Calculated properties

compound	symmetry	case	theory	remark	result	experiment
trigonal GeSi2	P-3m1	external pressure of 2 GPa	LDA+SOC	-	computed band gap 0.36 eV	-
CaZnSn	P4/nmm	-	vdW-DF-cx	-	volume 24.0 Å³ per atom	CaZnSn (P63mc): volume 23.86 Å³/atom (diffraction)
orthorhombic Mo2ZrSi6	C222	-	PBEsol	-	volume 14.2 Å³ per atom	-
WAg5	R32	-	EAM (force field)	-	shear modulus (Hill average) 36.21 GPa; Young's modulus (Hill average) 98.03 GPa; elastic constant C11 164.3 GPa; elastic constant C12 97.53 GPa; elastic constant C13 69.90 GPa; elastic constant C33 202.8 GPa	-
spinel magnesium orthogermanate	-	biaxial ε_∥ = +1%, (001) plane	PBEsol	without LO-TO splitting	highest zone-center phonon frequency 734 cm⁻¹	unstrained Mg2GeO4 (Fd-3m): highest zone-centre phonon 777 cm⁻¹ (powder, Raman)
orthorhombic ordered Mg0.5Hg0.5Se	Pmn21	-	PBEsol	-	lowest optical phonon at the zone centre (negative if imaginary) 20.80 cm⁻¹	-
tetragonal GaZr2	I4/mmm	-	r2SCAN	-	density of states within about 0.2 eV of the Fermi level 0.808 states/eV per atom; mean Fermi velocity 3.795 10⁵ m/s; Drude plasma energy (mean over directions) 4.464 eV; Drude plasma energy (in the basal plane) 4.777 eV; Drude plasma energy (along c) 3.761 eV; resistivity times mean free path, ρλ (mean over directions) 13.49 10⁻¹⁶ Ω m²	-
monoclinic Hg3Zn2STe4	Cm	-	SG4	-	volume 29.7 Å³ per atom	-
orthorhombic ZnHg3SeSTe2	Amm2	-	WC	-	energy of mixing from Hg3ZnSe2Te2 and Hg3ZnS2Te2 in the Amm2 structure -3.567 meV/atom	-
orthorhombic Ru2WNbTa2	Cmmm	-	optB88-vdW	doubtful: it includes the strain energy of another functional's geometry	formation energy -0.28 eV per atom	-
orthorhombic Al2In3As4Sb	Imm2	-	PBEsol	-	bulk modulus 58 GPa	-
MgGeN2	R3m	-0.5% uniaxial strain along [0001]	PBEsol	-	lowest optical phonon at the zone centre (negative if imaginary) 151.0 cm⁻¹; mean lattice thermal conductivity at 300 K 49.21 W/(m K); lattice thermal conductivity across the c axis at 300 K 55.68 W/(m K); lattice thermal conductivity along the c axis at 300 K 36.26 W/(m K); mean lattice thermal conductivity at 300 K with a single isotope of each element 55.53 W/(m K)	-